Within GW (G0W0 from r²SCAN), a sheet of H₂Cd₂O₃ is found to have a computed maximum gap around the Fermi energy of 2.902 eV and a computed HOMO-LUMO gap of 2.902 eV. Within HISS, an In-for-Ca substitution (In_{Ca}) in Ca₂CoTeO₆ [P2₁/c] (sublattice concentration 1/8) (remark: doubtful: the moment doesn't fit the electron count, so bands are partly filled on this k-mesh) is found to have a computed maximum gap around the Fermi energy of 3.878 eV, a computed HOMO-LUMO gap of 0.000 eV, a total spin magnetic moment of the cell of 11.25 Bohr magnetons and a highest spin moment of any atom of 2.707 Bohr magnetons. In2Ga4AlAs7 [R3m] was studied in HSE06, where its computed maximum gap around the Fermi energy equals 0.677 eV and its computed HOMO-LUMO gap equals 0.677 eV. Within TPSSh, a neutral Al vacancy (site 2 of 2) in In2AlN3 [R3] (24-atom cell) (remark: doubtful: the run may have ended in a false, metastable or unconverged electronic or spin state) is found to have a computed maximum gap around the Fermi energy of 1.181 eV, a computed HOMO-LUMO gap of 0.000 eV, a total spin magnetic moment of the cell of 0.500 Bohr magnetons and a highest spin moment of any atom of 0.107 Bohr magnetons. Within HISS, Sn₇ZnO₈ [Amm2] is found to have a computed maximum gap around the Fermi energy of 1.426 eV and a computed HOMO-LUMO gap of 1.426 eV. Neutral Se on the Ga site (Se_{Ga}) in a sheet of GaSe (36-atom supercell) was studied in PBEsol, where its computed maximum gap around the Fermi energy equals 0.707 eV and its computed HOMO-LUMO gap equals 0.000 eV. Within OFR2, a neutral Al vacancy in AlB2As3 [P3m1] (54-atom cell) is found to have a computed maximum gap around the Fermi energy of 0.201 eV and a computed HOMO-LUMO gap of 0.000 eV. Within LDA, BaCdP2O7 [P-1] is found to have a computed maximum gap around the Fermi energy of 3.561 eV and a computed HOMO-LUMO gap of 3.561 eV. Within CAM-B3LYP, neutral Sb on the Ga site (Sb_{Ga}) (site 4 of 7) in Ga₇P₆Sb [R3m] (42-atom supercell) (remark: doubtful) is found to have a computed maximum gap around the Fermi energy of 2.358 eV. Cu₂GaAlO₄ [Pmma] was studied in BEEF-vdW, where its computed maximum gap around the Fermi energy equals 1.582 eV and its computed HOMO-LUMO gap equals 1.582 eV. As measured, CuAl0.5Ga0.5O2 (alloy, R-3m) has a band gap of 2.84 eV (optical absorption). A neutral missing Te atom (v_{Te}) (site 1 of 8) in Cd₃Zn₅Te₈ [R3m] (48-atom supercell) was studied in HSE06, where its computed maximum gap around the Fermi energy equals 1.706 eV and its computed HOMO-LUMO gap equals 1.706 eV. Within HSE06+D3(BJ), a neutral missing O atom (v_{O}) (site 1 of 9) in MgC₅P₂H₁₆O₉Cl₂ [P1̄] (70-atom supercell) is found to have a computed maximum gap around the Fermi energy of 6.183 eV and a computed HOMO-LUMO gap of 6.183 eV. Within HSE06, the neutral In self-interstitial (Inᵢ) in InCrGaF₆ [C2] (27-atom supercell) is found to have a computed maximum gap around the Fermi energy of 2.279 eV, a computed HOMO-LUMO gap of 2.279 eV, a total spin magnetic moment of the cell of 11 Bohr magnetons and a highest spin moment of any atom of 3.275 Bohr magnetons. Within evGW@r²SCAN, WMo₃S₃Se₅ [Pm] is found to have a computed maximum gap around the Fermi energy of 1.321 eV and a computed HOMO-LUMO gap of 1.321 eV. Ba₂LaRuO₆ [P1̄] was studied in HSE06 (remark: not the ground state), where its computed maximum gap around the Fermi energy equals 2.232 eV, its computed HOMO-LUMO gap equals 2.232 eV and its highest spin moment of any atom equals 2.200 Bohr magnetons. Experimentally, it has an ordered moment of 1.96 μB (powder, for Ru, neutron diffraction). GaS [C2/m] was studied in GW (G0W0 from r²SCAN), where its computed maximum gap around the Fermi energy equals 3.074 eV and its computed HOMO-LUMO gap equals 3.074 eV. In experiments on GaS (2H beta layered hexagonal, P63/mmc), the band gap is 2.58 eV (300 K, optical absorption).